Calculated properties

crystal; space group; system; method; remark; result; experiment
Zr3Ta3AlIr; R32; superlattice with 2/2 periodicity; HSE06; -; D(E) averaged from about 0.4 eV below to about 0.4 eV above E_F 0.601 states/eV per atom; -
fergusonite LuNbO4; C2/c; -; r²SCAN; -; ΔH_f -3.48 eV atom⁻¹; -
NbVRu4Zn2; P4/mmm; superlattice with 2/2 periodicity; r²SCAN; -; ΔH_f -0.29 eV atom⁻¹; -
LaGaTeSe; Pm; superlattice with 2/2 periodicity; PBEsol; -; median energy of optical excitations 3.147 eV; -
HfTiCr4; F-43m; superlattice with 1/1 periodicity; r²SCAN+rVV10; -; V/N 13.8 Å³/atom; -
PbSnSe2; -; sheet, two layers, turned 180°, Pb over a deeper Se; rVV10; doubtful; electron work function 5.59 eV; -
Sc2VPO8; I-4m2; superlattice with 1/1 periodicity; OFR2; doubtful: it includes the strain energy of another functional's geometry; ΔH_f -2.97 eV atom⁻¹; -
1T-GeS2; -; -; r²SCAN+D3(BJ); -; ΔH_f -0.36 eV atom⁻¹; GeS2 (P21/c): formation enthalpy -125 kJ/mol (at 298 K, by fluorine bomb calorimetry)
LaAlY2Ag4; P4/nmm; superlattice with 2/2 periodicity; PET-OMat-S (machine-learned potential); -; ΔH_f -0.28 eV atom⁻¹; -
ZrGe; Pnma; -; vdW-DF3-opt1; doubtful: it includes the strain energy of another functional's geometry; ΔH_f -0.87 eV atom⁻¹; -
Zn2VSe4; I-4; -; PBEsol+SOC; -; "D(E) averaged from about 0.4 eV below to about 0.4 eV above E_F 0.318 states/eV per atom; maximum local spin moment 1.093 Bohr magnetons; largest orbital moment magnitude on any atom 0.016 Bohr magnetons"; -
CdHgSe2; P-4m2; 1 + 1 superlattice; LDA; -; V/N 27.5 Å³/atom; -
Mg4ZnSiAl4; Pmmm; superlattice with 1/1 periodicity; HSE06; -; calculated E_g 0.00 eV; -
Mg2TaPd3; P4/mmm; -; TM; -; D(E) averaged from about 0.4 eV below to about 0.4 eV above E_F 0.459 states/eV per atom; -
MgYCuAsP; P3m1; superlattice with 2/2 periodicity; PBEsol; -; ΔH_f -0.88 eV atom⁻¹; -
CoNiAu2Cu2In2; Pmmm; 2 + 2 superlattice; HSE06; "not the ground state; doubtful: it includes the strain energy of another functional's geometry"; ΔH_f -0.12 eV atom⁻¹; -